First-principles data

MgSe2Zn (#115) by PET-OMAD-S (machine-learned potential) → bulk modulus 53 GPa
Mo2NbTa (#10) by r2SCAN → volume 16.7 Å³ per atom
half-Heusler HfNiSn (F-43m), at 8 GPa by PW91 → volume 18.0 Å³ per atom [observed: HfNiSn (F-43m) at ambient pressure: volume 18.76 Å³/atom (diffraction)]
CaF2 (#225), at 5 GPa by PBE0@PBE → calculated smallest direct gap 10.92 eV [observed: CaF2 (Fm-3m) at ambient pressure: smallest direct gap 12.1 eV (far-UV reflectance)]